Simulation summary

| crystal | symmetry | observed | theory | remark | result |
|---|---|---|---|---|---|
| EuTaO4 | C2/c | - | HSE06 | - | computed direct band gap 3.41 eV |
| YOs3O9 | P21/m | - | r2SCAN | - | computed direct band gap 0.38 eV; computed band-gap energy (incl. SOC) 0.25 eV |
| CsMg2Hg2As3 | P-4m2 | - | HSE06 | - | computed direct band gap 0.89 eV; computed band-gap energy (incl. SOC) 0.81 eV; computed spin-orbit-corrected direct band-gap energy 0.81 eV |
| La2ZrTe5 | Pnma | - | HSE06 | - | computed direct band gap 0.85 eV; computed band-gap energy (incl. SOC) 0.63 eV; computed spin-orbit-corrected direct band-gap energy 0.63 eV |
| SnTeSe | C2/m | - | HSE06 | - | computed direct band gap 0.50 eV; computed band-gap energy (incl. SOC) 0.19 eV; computed spin-orbit-corrected direct band-gap energy 0.50 eV |
| Cu2MnAsO6 | P1 | - | HSE06 | - | computed direct band gap 1.20 eV |
| MnTcO4F | C2/m | - | HSE06 | - | computed direct band gap 2.24 eV |
| TlRe6Se8Cl3 | P-1 | - | HSE06 | - | computed direct band gap 2.22 eV; computed band-gap energy (incl. SOC) 2.06 eV; computed spin-orbit-corrected direct band-gap energy 2.09 eV |
| Rb2NaTaSe4 | Fddd | - | r2SCAN+rVV10 | - | computed direct band gap 2.34 eV; computed band-gap energy (incl. SOC) 2.30 eV |
| Na2MgGeBr6 | R3 | - | r2SCAN+rVV10 | - | computed direct band gap 3.63 eV |
| MgGaBO4 | Cmcm | - | HSE06 | - | computed direct band gap 5.05 eV; computed band-gap energy (incl. SOC) 4.91 eV |
| K3Sc2AlSe6 | C2/m | - | HSE06 | - | computed direct band gap 2.68 eV; computed band-gap energy (incl. SOC) 2.09 eV; computed spin-orbit-corrected direct band-gap energy 2.54 eV |
| LiNiGaF6 | P42nm | - | HSE06 | - | computed direct band gap 6.58 eV |
| C8H8CdN4S2 | C2/c | - | HSE06 | - | computed direct band gap 4.37 eV; computed band-gap energy (incl. SOC) 4.37 eV |
| Sr2Cu2CoO2S2 | I4/mmm | - | HSE06 | - | computed direct band gap 2.63 eV |
| Sr6P2NCl3 | C2/m | - | HSE06 | - | computed direct band gap 2.38 eV; computed band-gap energy (incl. SOC) 2.31 eV |
| Nb2Ru2BiAs | Pm | - | r2SCAN | - | computed direct band gap 0.93 eV; computed band-gap energy (incl. SOC) 0.53 eV |
| AcCr3(BO3)4 | R32 | - | r2SCAN+U | - | computed direct band gap 3.35 eV; computed band-gap energy (incl. SOC) 3.31 eV |
| SrCeGe2O7 | C2 | - | HSE06 | - | computed direct band gap 4.09 eV; computed band-gap energy (incl. SOC) 4.00 eV |
| Li8ReO6 | R-3 | - | HSE06 | - | computed direct band gap 3.18 eV |
| Cs3AuH4 | Imm2 | - | r2SCAN+rVV10 | - | computed direct band gap 2.25 eV; computed band-gap energy (incl. SOC) 1.96 eV |
| HgAs | R-3m | - | HSE06 | - | computed direct band gap 1.32 eV; computed band-gap energy (incl. SOC) 0.38 eV; computed spin-orbit-corrected direct band-gap energy 1.21 eV |
| 9R-ZnS | R3m | ZnS (cubic, F-43m): band gap 3.8 eV (single crystal); ZnS (phase not stated): band gap 3.6 eV (bulk) | HSE06 | - | computed direct band gap 3.42 eV; computed band-gap energy (incl. SOC) 3.40 eV |
| CaSc2Te4 | P2/m | - | HSE06 | - | computed direct band gap 0.85 eV; computed band-gap energy (incl. SOC) 0.54 eV; computed spin-orbit-corrected direct band-gap energy 0.54 eV |
| C18H13NO4 | P-1 | - | HSE06 | - | computed direct band gap 3.69 eV; computed band-gap energy (incl. SOC) 3.65 eV |
| Na4SrBr6 | Cmcm | - | r2SCAN+rVV10 | - | computed direct band gap 4.90 eV |
| C30H26F8N4O2 | P-1 | - | HSE06 | - | computed direct band gap 4.19 eV; computed band-gap energy (incl. SOC) 4.17 eV |
| Sr3BCNCl2 | Pnma | - | HSE06 | - | computed direct band gap 2.75 eV; computed band-gap energy (incl. SOC) 2.75 eV |
| C18H6F10 | P-1 | - | HSE06 | - | computed direct band gap 2.34 eV; computed band-gap energy (incl. SOC) 2.34 eV |
| Sm2Te3 | Pnma | band gap 0.7 eV | HSE06 | 4f levels left out | computed direct band gap 0.38 eV |
| MnSnGeO5 | C2/c | - | r2SCAN+U | - | computed direct band gap 2.33 eV; computed band-gap energy (incl. SOC) 2.28 eV |
| Tl2Cu2PuSe4 | C2/m | - | HSE06 | - | computed direct band gap 0.82 eV |